First-principles data

[MACE-MPA-0 (machine-learned potential)] trigonal InGa₅N₅Sb (space group P3m1, trigonal): arithmetic mean of the Voigt and Reuss shear moduli = 24.42 GPa, VRH Young's modulus = 65.35 GPa, elastic stiffness constant C11 = 175.6 GPa, elastic stiffness constant C12 = 64.53 GPa, elastic stiffness constant C13 = 12.95 GPa, elastic stiffness constant C33 = 108.7 GPa
[AM05] trigonal Sn₂CGe (space group P3m1, trigonal), -1% uniaxial strain along [0001]: atomic volume = 22 Å3/atom
[DFT-PBEsol] trigonal HfZrTiN₃ (space group P3m1, trigonal), +1.5% biaxial strain in the (0001) plane: atomic volume = 11 Å3/atom
[DFT-PBEsol] tetragonal ScGaAl₂N₄ (space group P4̄2m, tetragonal): calculated minimum vertical band gap = 3.351 eV
[rigid-ion Morse (force field)] cubic BaSrTi₂O₆ (space group Fm3̄m, cubic), +1.5% shear strain between [110] and [001]: ΔE vs. the undeformed cell = 1.123 meV per atom, tangential stress = 1.925 GPa
[DFT-PBE] trigonal ordered In₀.₅Ga₀.₅P (space group P3m1, trigonal), -2% uniaxial strain along [1-100]: ΔE vs. the undeformed cell = 3.033 meV per atom, uniaxial stress σ (positive in tension) = -2.006 GPa
[DFT-PBE] tetragonal HgZn₂SeTe₂ (space group I4̄m2, tetragonal): elastic stiffness constant C44 = 23.68 GPa, isotropic Poisson ratio (VRH) = 0.315, isotropic aggregate V_P = 3.314 km s⁻¹, transverse acoustic velocity v_T in polycrystalline form = 1.723 km s⁻¹, elastic Debye temperature θ_D = 185.4 K
[PBE0@PBE] Rb3NbO8 (space group I-42m), on the lattice of K3NbO8: calculated VBM–CBM gap = 6.0 eV
[GLLB-SC] rhombohedral BiAlO₃ (space group R3m, rhombohedral), +0.5% biaxial strain in the (0001) plane: electron band mass = 0.36 m_0
[rigid-ion Morse (force field)] orthorhombic tridymite (SiO₂) (space group C222₁, orthorhombic), -3% uniaxial strain along [010] (remark: doubtful: it relaxed to a cell whose proportions differ from the given one's by over 8%): ΔE vs. the undeformed cell = 3.544 meV per atom, uniaxial stress σ (positive in tension) = -2.298 GPa
[DFT-PBE] monoclinic HfNbSi₂O₈ (space group P2, monoclinic), -3.6% uniaxial strain along [100], other dimensions held: mean nearest-neighbour distance = 1.824 Å, shortest Hf nearest-neighbour distance = 2.040 Å, longest Hf–neighbour distance in the first coordination sphere = 2.091 Å
[PBE+D3(BJ)] trigonal ordered SnS₁.₄Se₀.₆ (space group P3m1, trigonal), P3m1 order with 10% unlike pairs: atomic volume = 23 Å3/atom
[DFT-r2SCAN] monoclinic PbCoF₅ (space group P2₁/c, monoclinic): net magnetic moment μ = 0.0 μ_B/atom
[DFT (LDA)] ordered PbS₀.₅Se₀.₅, nanosheet, +4% uniaxial strain along a shortest lattice vector, other dimensions held (remark: doubtful): E_vac − E_CBM = 3.7 eV
[SevenNet-l3i5+D3(BJ) (machine-learned potential)] rhombohedral InSc₃O₆ (space group R3, rhombohedral): atomic volume = 12 Å3/atom
[DFT-HSE06] anatase-type SnO2 (space group I41/amd): calculated VBM–CBM gap = 2.9 eV [observed: SnO2 (rutile, P42/mnm): band gap 3.59 eV]
[rVV10] rhombohedral Mn₂Co₄SnSb (space group R3̄m, rhombohedral), on the lattice of Mn2Co4GeSb: N(E) within ~0.2 eV of E_F = 0.262 states/eV per atom, degree of spin polarisation around E_F = 84.99 %, maximum atom-resolved spin moment = 3.222 μ_B
[PET-MAD-S 1.6 (machine-learned potential)] ZrTiO4 (space group Pmn21), +1% uniaxial strain along [100]: ΔE vs. the undeformed cell = 0.862 meV per atom, uniaxial stress σ (positive in tension) = 1.467 GPa
[PBE+D3(BJ)] monoclinic Cd₂ZnCl₆ (space group C2/m, monoclinic), -0.8% biaxial strain in the (010) plane: ΔE vs. the undeformed cell = 0.536 meV per atom, average in-plane normal stress (+ tensile, − compressive) = -0.381 GPa
[DFT-PBE] Ni4SnSi (space group P-6m2): formation energy from the elements = -0.2 eV per atom
[HSE06@PBE] calcite-type GaBO₃, +2.4% biaxial strain in the (0001) plane, other dimensions held: calculated VBM–CBM gap = 5.4 eV
[DFT-r2SCAN] hexagonal Ni₇Al₂Sn₂ (space group P6̄m2, hexagonal): N(E) within ~0.4 eV of E_F = 0.525 states/eV per atom
[DFT-PBE] tetragonal V₂N (space group P4₂/mnm, tetragonal), on the lattice of Ti2N: mean nearest-neighbour distance = 2.075 Å, mean V-site bond distance (CN = 3) = 2.081 Å
[EAM (force field)] TiCu (space group R-3m) (remark: doubtful: it relaxed to a cell whose proportions differ from the given one's by over 8%): elastic stiffness constant C44 = 32.53 GPa
[PW91] orthorhombic RuTiS₄ (space group Cmmm, orthorhombic), at 10 GPa: calculated VBM–CBM gap = 0.0 eV
[PBE+D3] AsF5 (space group I4/m), +1.6% biaxial strain in the (001) plane, other dimensions held (remark: doubtful: it relaxed to a cell whose proportions differ from the given one's by over 8%): ΔE vs. the undeformed cell = 1.536 meV per atom, average in-plane normal stress (+ tensile, − compressive) = 0.971 GPa
[DFT-PBEsol] pyrochlore Cd₂Ta₂O₇: crystallographic density D_x = 8.266 g/cm3, mean nearest-neighbour distance = 2.046 Å, lattice constant a = 10.39 Å, mean Ta-site bond distance (CN = 6) = 1.969 Å [observed: a = 10.376 Å (cubic, romeite type)]
[DFT-PBE] In2Al3As5 (space group R3m): formation energy from the elements = -0.4 eV per atom
[DFT-HSE06] VPtS₂Se₂, nanosheet: net magnetic moment μ = 0.2 μ_B/atom
[DFT (LDA)] PtSi (space group Pm-3m), at 12 GPa: atomic volume = 13 Å3/atom [observed: PtSi (Pnma) at ambient pressure: volume 14.79 Å³/atom (diffraction)]
[DFT-PBE] w-AlN, at 6 GPa: ε(0) = 9 [observed: AlN (wurtzite, P63mc) at ambient pressure: static permittivity 8.5 (300 K)]
[DFT-PBEsol] monoclinic ZrSn₂PtSe₈ (space group C2/m, monoclinic): atomic volume = 25 Å3/atom